Na2Ba2Te3 (space group R-3m) by DFT-PBE -> volume 39.1 Å³ per atom
L12 VCo3 by DFT-r2SCAN -> volume 10.8 Å³ per atom; vs lab value: VCo3 (P6/mmm): volume = 11.21 Å³/atom (diffraction)
gallium tantalate (space group P-42c) by r2SCAN+rVV10 -> volume 17.1 Å³ per atom
Co2CrCl6 (space group C2/m) by r2SCAN+U+rVV10 -> volume 21.4 Å³ per atom
POBr3 (space group Pnma) by r2SCAN+D4 -> volume 28.1 Å³ per atom; vs lab value: volume = 29.13 Å³/atom (diffraction)
Na2TeI6 (space group P-31c) by r2SCAN+rVV10 -> volume 38.4 Å³ per atom
Li2Gd2InSn (space group P-4m2) by DFT-r2SCAN -> volume 24.6 Å³ per atom
K2RhTe2 (space group Immm) by DFT-r2SCAN -> volume 32.6 Å³ per atom
Sc3CoNi2Sb3 (space group P3m1) by DFT-r2SCAN -> volume 18.7 Å³ per atom
GaSe3S3Br3 (space group C2/m) by r2SCAN+D4 -> volume 32.5 Å³ per atom
Li3Co2O6 (space group Fdd2) by r2SCAN+U -> volume 8.7 Å³ per atom
ThSn2Se4 (space group I-42d) by r2SCAN+rVV10 -> volume 26.1 Å³ per atom